Simulation summary

When LaCuSi₃ (I4mm) is calculated with isotropic Eliashberg theory in PBEsol, the superconducting transition temperature from isotropic Eliashberg theory is 2.4 K.
When YHg₃ (P6₃/mmc) is calculated with phonons alone in r²SCAN, at 300 K, the r2SCAN electron mean free path at room temperature is 5.5 nm.
When Ca₂CoPaO₆ (R3̄) is calculated with r²SCAN+U, the ρ is 6.22 g/cm³ and the energy relative to the most stable decomposition products is 108 meV atom⁻¹.
We ran r2SCAN meta-GGA on B35 CoSn and found that its −ε1/ε2 at 633 nm is 0.00, its reflectance at 633 nm is 41 % and its visible light transmittance of a 10 nm thick film is 41 %.
We ran HSE06 hybrid DFT on LiScSe₂ (R3̄m) and found that its calculated smallest direct gap is 2.99 eV.
We ran r2SCAN meta-GGA on LiSr₂Pd₂ (Immm) and found that its ρph(300 K) along the best-conducting direction (r2SCAN) is 7.29 μΩ·cm, its r2SCAN electrical resistivity anisotropy ratio (max/min) is 2.14, its Ziman resistivity ρe-ph at T = 77 K is 2.25 μΩ·cm, its temperature coefficient of resistivity (TCR) due to electron-phonon scattering at room temperature, calculated with r2SCAN is 0.351 % per K, its electron transport lifetime τtr at room temperature (Drude model, r2SCAN) is 22.7 fs and its Drude plasma frequency calculated with r2SCAN is 4.39 eV.
When BaIn₂O₄ (Fd3̄m) is calculated with HSE06 hybrid DFT, the calculated energy gap is 3.12 eV. When BaIn2O4 (monoclinic, P21/c) is measured, the band gap is 2.8 eV (powder, diffuse reflectance).
We ran r²SCAN+rVV10 on GaF2 (Pmma) and found that its calculated smallest direct gap is 4.05 eV.
When Na2ZnBr4 (Pc) is calculated with r²SCAN+rVV10, the cell volume per atom is 29.8 A^3/atom. Measurements on Na2ZnBr4 (Pnma) find a volume of 29.81 Å³/atom (diffraction).
When Ba(SCN)₂ (barium thiocyanate) (Pmn2₁) is calculated with r2SCAN meta-GGA, the formation enthalpy is -0.55 eV per atom.
When L12 Pt₃Zn (Pm3̄m) is calculated with r2SCAN meta-GGA, the ρ is 18.27 g/cm³, the energy relative to the most stable decomposition products is -6 meV atom⁻¹, the cohesive energy (E_coh) is 4.97 eV per atom and the DOS at EF is 0.95 per eV per atom.
We ran r²SCAN+rVV10 on NaCl-type zirconium monoarsenide and found that its cell volume per atom is 20.2 A^3/atom. As measured, ZrAs (P63/mmc) has a volume of 20.16 Å³/atom (diffraction).
When RbFeZnAs₂ (I4̄m2) is calculated with HSE06 hybrid DFT, the highest magnetic moment on any atom is 3.57 μB and the spontaneous magnetization is 0.00 T.
When La3Sb (Pm-3m) is calculated with isotropic Eliashberg theory in PBEsol, the superconducting transition temperature from isotropic Eliashberg theory is 4.5 K.
When Na₄P₂S₆ (sodium hexathiohypodiphosphate) (C2/m) (temperature: 300) is calculated with Boltzmann equation in PET-OMAD (on a structure that the potential relaxed and DFT didn't), the mean lattice thermal conductivity κL at room temperature (BTE, machine learning potential) is 0.90 W m-1 K-1, the lattice contribution to the thermal conductivity at room temperature, maximum over all directions (Boltzmann transport, machine-learnt potential) is 1.10 W m-1 K-1, the lattice thermal conductivity along the least conductive direction at room temperature (BTE, machine-learned potential) is 0.70 W m-1 K-1, the κph anisotropy ratio (max/min, 300 K, MLFF + BTE) is 1.54, the isotopically pure mean κL at room temperature (MLIP, BTE) is 0.90 W m-1 K-1 and the MLIP-predicted mean relative line width of the phonon modes at room temperature from the Peierls-Boltzmann equation is 5.9 %.
We ran r²SCAN+rVV10 on CsNa2Cu3As2 (R-3m) and found that its ρ is 4.62 g/cm³, its energy relative to the most stable decomposition products is 9 meV atom⁻¹ and its cohesive energy (E_coh) is 3.06 eV per atom.
When L10 PdZn (P4/mmm) is calculated with r²SCAN+rVV10, the spin polarization of the current (negative for minority spin) is 0.0 %, the square root of the Fermi-surface average of v_F² is 12.06 10⁵ m/s, the lowest plasma frequency ωp along any direction is 6.42 eV, the ρ0λ is 10.9 10⁻¹⁶ Ω m², the ρλ along the best axis is 7.2 10⁻¹⁶ Ω m² and the resistivity × electron MFP, worst axis is 14.5 10⁻¹⁶ Ω m².
We ran r2SCAN meta-GGA on HfV₂ (I4₁/amd) and found that its cell volume per atom is 16.8 A^3/atom. When HfV2 (Fd-3m) is measured, the volume is 16.97 Å³/atom (diffraction).
When RbNaTe (P4/nmm) is calculated with evGW0 from r²SCAN, the Eg^dir (evGW₀) is 4.07 eV.
When Ti₃Mo₂Zn (P3̄m1) is calculated with r2SCAN meta-GGA, the magnetic moment is 0.00 Bohr magnetons per atom.
We ran r²SCAN+rVV10 on CaTeI (P2₁/c) and found that its calculated smallest direct gap is 1.11 eV.
When RbKI₂Br₄ (P2/m) is calculated with r²SCAN+rVV10 (remark: without LO-TO splitting), the top zone-centre optical mode is 169 cm-1.
When KNaAu₂Te₂ (Ibam) is calculated with HSE06 hybrid DFT, the calculated smallest direct gap is 2.64 eV.
When PbThI₆ (P3̄1c) is calculated with r²SCAN+rVV10, the CBM effective mass is 0.96 m₀.